| formula | symmetry | method | result | experiment |
|---|---|---|---|---|
| PbCl2-type CaF2 | - | DFT (r2SCAN) | mean linear thermal expansion at 300 K 19.8 ppm/K; fully quasi harmonic thermal expansion at 300 K 22.0 ppm/K; mean Gruneisen parameter at 300 K 1.62; thermal pressure at 300 K 4.7 MPa/K; zero point swelling 1.10 % of volume; volume at 300 K 12.54 Å³/atom | CaF2 (Fm-3m): Grüneisen parameter = 1.89 (345 K), volume = 13.58 Å³/atom (diffraction); CaF2 (cubic, Fm-3m): linear thermal expansion coefficient = 18.85 10⁻⁶/K (single crystal, 300 K) |
| ZrTiN2 | P4/mmm, No. 123 | DFT (r2SCAN) | mean linear thermal expansion at 300 K 8.3 ppm/K; mean linear thermal expansion from 300 to 1000 K 9.6 ppm/K; fully quasi harmonic thermal expansion at 300 K 8.8 ppm/K; electrons part of thermal expansion 0.1 ppm/K; mean Gruneisen parameter at 300 K 2.18; thermal pressure at 300 K 6.6 MPa/K | - |
| high-pressure clinoenstatite (MgSiO3) | - | DFT (r2SCAN) | mean linear thermal expansion at 300 K 9.8 ppm/K; mean linear thermal expansion from 300 to 1000 K 11.6 ppm/K; fully quasi harmonic thermal expansion at 300 K 10.9 ppm/K; mean Gruneisen parameter at 300 K 1.15; thermal pressure at 300 K 3.0 MPa/K; zero point swelling 0.95 % of volume | MgSiO3 (enstatite, Pbca): Grüneisen parameter = 1.23 (300 K); MgSiO3 (orthoenstatite, Pbca): linear thermal expansion coefficient = 12 10⁻⁶/K (mean up to 1000 C, approximate) |
| CaAl2O(BO3)2 | R-3c, No. 167 | DFT (r2SCAN) | mean linear thermal expansion at 300 K 0.0 ppm/K; mean linear thermal expansion from 300 to 1000 K 1.4 ppm/K; fully quasi harmonic thermal expansion at 300 K -0.1 ppm/K; mean Gruneisen parameter at 300 K -0.01; thermal pressure at 300 K -0.01 MPa/K; zero point swelling 0.70 % of volume | - |